Computed values

Lu2Fe2O3Se2 (I4/mmm) by DFT-PBEsol => mean atomic volume 15 Å3/atom
SnMg4O5 (I4/mmm) by DFT-PBEsol => mean atomic volume 11 Å3/atom
P (phosphorus) (R-3m) by HSE06+D3 => mean atomic volume 29 Å3/atom; vs observed: P (Cmce): volume 19.03 Å³/atom (293 K, diffraction)
In3Ga5As8 (R3m), R3m order with 12% unlike pairs by PET-OMAD-S (machine-learned potential) => mean atomic volume 25 Å3/atom